Calculated properties

crystal & symmetry & method & remark & result & measured \\
\hline
Cu$_{4}$GeS$_{6}$Si & Cm & PET-OMat-S (machine-learned potential) & without LO-TO splitting & top optical phonon 512 cm-1 & - \\
Co$_{2}$NZn$_{2}$ & P4/mmm & r2SCAN+rVV10 & doubtful: the cell and its end members may not have kept one structure & energy of mixing from Co4N and Zn4N in the Pm-3m structure -72.46 meV/atom & - \\
ClO$_{4}$Sb$_{2}$Sc & P4/mmm & SCAN+rVV10 & - & energy of formation -2.24 eV/atom & - \\
AuKSe & Cmcm & HSE06 & - & volume 31.6 Å³/atom & volume = 29.27 Å³/atom (diffraction) \\
Sr2RuAgN & P4/mmm & HSE06 & - & computed band gap 0.00 eV & - \\
B4Al2PSb5 & P3m1 & OFR2 & - & volume 20.1 Å³/atom & - \\
Cu$_{6}$InSn & Fm$\bar{3}$m & PET-OMat-S (machine-learned potential) & - & volume 14.4 Å³/atom & - \\
Zn6SSe2Te3 & P3m1 & PBEsol & - & elastic constant C13 33.36 GPa; elastic constant C33 113.3 GPa; elastic constant C44 21.24 GPa; Poisson's ratio (Hill average) 0.305; longitudinal speed of sound in a polycrystal 4.099 km/s; transverse speed of sound in a polycrystal 2.171 km/s & - \\